Calculated properties

AlGaN2 in P3m1 by HSE06@PBE -> theoretical band gap 3.99 eV
Li2TaNbO6 in Amm2, (010) surface, 9.8 Å film by HSE06@PBE -> theoretical band gap 5.10 eV
(0001)-oriented hexagonal Sr3CrN3 surface in P6_3/m, 10.5 Å thick by GGA-PBE (remark: doubtful) -> theoretical band gap 0.24 eV
triclinic ordered Sn0.25Ge0.25Si0.5O2 in P1 by PBEsol0 -> theoretical band gap 5.51 eV
(100)-oriented tetragonal FeNiTlS2 surface in I-4m2, 3.7 Å thick by GGA-PBEsol (remark: not the ground state) -> theoretical band gap 0.00 eV
tetragonal LiBeAs in P4/nmm by r²SCAN+D3(BJ) -> theoretical band gap 1.44 eV
GaInAsBi in R3m, (11-20) surface, 4.5 Å film by GGA-PBE -> theoretical band gap 1.02 eV
hexagonal GaSe in P-6m2, two-dimensional crystal, 1 layer thick by HSE06@PBE -> theoretical band gap 2.85 eV; vs experimental value: GaSe (single tetralayer (Se-Ga-Ga-Se), P-6m2): optical gap 3.3 eV (monolayer, cathodoluminescence)
orthorhombic ordered Mg0.25Zn0.75O in Amm2 by HSE06@PBE -> theoretical band gap 3.00 eV; vs experimental value: Mg0.25Zn0.75O (alloy, P63mc): band gap 3.83 eV (film, optical absorption)
Mg3NP in Pnma by DFT-LDA -> theoretical band gap 1.56 eV
monoclinic WMo2S6 in Cm by PW91 -> theoretical band gap 0.79 eV
(010)-oriented orthorhombic TiCuAl4 surface in Amm2, 3.9 Å thick by GGA-PBE -> theoretical band gap 0.00 eV
monoclinic ordered Ge0.25Si0.75 in C2/m by HSE -> theoretical band gap 1.10 eV
(001)-oriented anatase-type ZrO2 surface, 8.1 Å thick by HSE06@PBE -> theoretical band gap 5.19 eV; vs experimental value: ZrO2 (phase not stated): band gap 5.8 eV (gate oxide)
(0001)-oriented β-Ge3N4 surface, 4.6 Å thick by HSE06@PBE -> theoretical band gap 1.55 eV
rhombohedral ordered In0.5Ga0.5Se in R3m, two-dimensional crystal, 4-layer-thick film by PBE+D3(BJ) -> theoretical band gap 0.55 eV
tetragonal HfSnSi2O8 in I-4m2 by GGA-PBEsol -> theoretical band gap 2.87 eV
α-SnSe, two-dimensional crystal, 2-layer-thick film by r²SCAN+rVV10 -> theoretical band gap 1.04 eV; vs experimental value: SnSe (alpha phase monolayer, staggered black-phosphorus type, Pnma): band gap 2.12 eV (monolayer, film, 4.2 K, scanning tunneling spectroscopy)
Mg2Zn, film, in (001) orientation,, roughly 14 Å in thickness, outermost Mg sites occupied by In by DFT-LDA -> theoretical band gap 0.00 eV
Te, film, in (0001) orientation,, roughly 14 Å in thickness, outermost Te sites occupied by S by HSEsol -> theoretical band gap 0.00 eV
monoclinic H2NiSO5 in C2/c by HSE -> theoretical band gap 5.26 eV
(11-20)-oriented trigonal ordered In0.5Al0.5P surface in P3m1, 18.0 Å thick by GGA-PBEsol -> theoretical band gap 1.24 eV; vs experimental value: In0.5Al0.5P (alloy, F-43m): smallest direct gap 2.61 eV (film, 6e+17 carriers per cm³, p-type cladding layer in laser structure, photoreflectance)
InGaN2 in P3m1, (11-20) surface, 10.1 Å film by r²SCAN+D4 -> theoretical band gap 1.05 eV; vs experimental value: In0.5Ga0.5N (alloy, wurtzite, P63mc): band gap 1.75 eV (film, 295 K, optical absorption)
InSbTe3 in C2/m, sheet, 2 layers by r²SCAN+rVV10 -> theoretical band gap 0.00 eV
Li18Si5Ge3 in P3m1 by PBE+D3(BJ) -> theoretical band gap 0.00 eV
(0001)-oriented hexagonal ReFe3 surface in P6_3/mmc, 10.0 Å thick by GGA-PBEsol (remark: doubtful) -> theoretical band gap 0.00 eV
(0001)-oriented α-quartz SiO2 surface in P3_221, 7.4 Å thick by GGA-PBE -> theoretical band gap 3.51 eV; vs experimental value: bulk SiO2 (quartz, P3121): band gap 9.0 eV (approximate)
(11-20)-oriented rhombohedral ordered Mg0.5Cd0.5Te surface in R3m, 6.9 Å thick by HSE -> theoretical band gap 2.65 eV
triclinic SiCO4 in P1 by r²SCAN -> theoretical band gap 7.10 eV
rhombohedral InGaS3 in R3c by GW (G0W0@PBE) -> theoretical band gap 1.08 eV; vs experimental value: InGaS3 (P61): band gap 2.73 eV (imaging spectroscopic ellipsometry)
orthorhombic Co3Cu2AgSn2 in Pmm2 by GGA-PBEsol -> theoretical band gap 0.00 eV
monoclinic ScBS2O in Cc by B3LYP -> theoretical band gap 3.59 eV